DFT results

Q: What does revPBE+D3, under hydrostatic pressure give for chalcopyrite ZGP (I-42d, tetragonal)?
A: The bulk modulus is 86 GPa.
Experimentally, it has a bulk modulus of 79 GPa (energy-dispersive x-ray diffraction in a diamond anvil cell).

Q: What does RPBE give for B1 yttrium monosulfide?
A: The bulk modulus is 88 GPa.
As measured, it has a bulk modulus of 93 GPa (powder, high-pressure energy-dispersive XRD).

Q: What does B3LYP give for WB4 (tungsten tetraboride) (P6_3/mmc, hexagonal)?
A: The bulk modulus is 293 GPa.
As measured, WB4 (hexagonal hP10, P63/mmc) has a bulk modulus of 262.5 GPa (single crystal, 295 K, single-crystal X-ray diffraction under pressure to 54 GPa).

Task: estimate the r2SCAN, Reuss's bound at 300 K result for antifluorite diberyllium boride (Fm-3m, cubic).
Answer: bulk modulus 139 GPa
Measurements on Be2B (Fm-3m) find a bulk modulus of 124 GPa (298 K, adiabatic).

Q: What does r2SCAN+rVV10 give for fcc metallic lead?
A: The bulk modulus is 48 GPa.
In experiments on it, the bulk modulus is 41.9 GPa (fcc (cF4), 300 K, ultrasonic measurement).

Task: estimate the BEEF-vdW result for pyrite-type platinum diantimonide.
Answer: bulk modulus 91 GPa

Q: What does rev-vdW-DF2 give for A15 trimolybdenum silicide?
A: The bulk modulus is 256 GPa.

Task: estimate the r2SCANh result for orthorhombic CaZrO3 (Pnma).
Answer: bulk modulus 167 GPa
In experiments on it, the bulk modulus is 154 GPa (GdFeO3-type perovskite, isothermal, from high-pressure compression).

Q: What does HSE06+D3 give for hcp gadolinium metal?
A: The bulk modulus is 41 GPa.
Experiment gives Gd (P63/mmc) a bulk modulus of 38.3 GPa (298 K, isothermal).

Task: estimate the vdW-DF2 result for eulytite-type BGO.
Answer: bulk modulus 50 GPa

Task: estimate the r2SCAN0 result for cyanospinel potassium tetracyanocadmate.
Answer: bulk modulus 17 GPa

Q: What does vdW-DF3-opt2 give for B2 thallium(I) chloride?
A: The bulk modulus is 29 GPa.
When it is measured, the bulk modulus is 23.6 GPa (cubic, single crystal, 293 K, from single-crystal elastic constants).

Task: estimate the r2SCAN+rVV10 result for spinel zinc chromite.
Answer: bulk modulus 205 GPa
Experimentally, ZnCr2O4 (Fd-3m) has a bulk modulus of 183.1 GPa (spinel).

Task: estimate the r2SCAN meta-GGA result for antifluorite magnesium stannide (Fm-3m, cubic).
Answer: bulk modulus 47 GPa
As measured, Mg2Sn (Fm-3m) has a bulk modulus of 41 GPa.

Task: estimate the optB88-vdW, Reuss's bound, as under hydrostatic pressure result for Mn3O4 (trimanganese tetraoxide) (I4_1/amd, tetragonal).
Answer: bulk modulus 126 GPa
When Mn3O4 (I41/amd) is measured, the bulk modulus is 137.4 GPa.

Task: estimate the vdW-DF2 result for Li2GeO3 (Cmc21).
Answer: bulk modulus 69 GPa

Q: What does PBEsol, Reuss's bound at 300 K, on the crystal relaxed again in that give for cubic lead(II) fluoride?
A: The bulk modulus is 67 GPa.
As measured, it has a bulk modulus of 60.7 GPa (β).

Task: estimate the vdW-DF3-opt2 result for sinoite (disilicon dinitride oxide).
Answer: bulk modulus 114 GPa

Q: What does r2SCAN meta-GGA give for tetragonal terbium orthophosphate?
A: The bulk modulus is 154 GPa.

Q: What does HSE06+D3 give for YAP (yttrium orthoaluminate)?
A: The bulk modulus is 220 GPa.
In the lab, it shows a bulk modulus of 192 GPa (isothermal equation of state from diffraction to 8.8 GPa).

Task: estimate the rVV10 result for 1T-TiSe2 (P-3m1).
Answer: bulk modulus 39 GPa

Task: estimate the RPBE result for cubic BTO (Pm-3m, cubic).
Answer: bulk modulus 149 GPa
Measurements on BaTiO3 (Pm-3m) find a bulk modulus of 200 GPa (cubic perovskite).

Task: estimate the revPBE+D3 result for Cs2CuCl4 (cesium tetrachlorocuprate(II)) (Pnma, orthorhombic).
Answer: bulk modulus 11 GPa
As measured, Cs2CuCl4 (Pnma) has a bulk modulus of 15 GPa.

Q: What does DFT (PBEsol) give for alpha-arsenic tritelluride?
A: The bulk modulus is 31 GPa.
Experiment gives it a bulk modulus of 24 GPa (powder, high-pressure X-ray diffraction).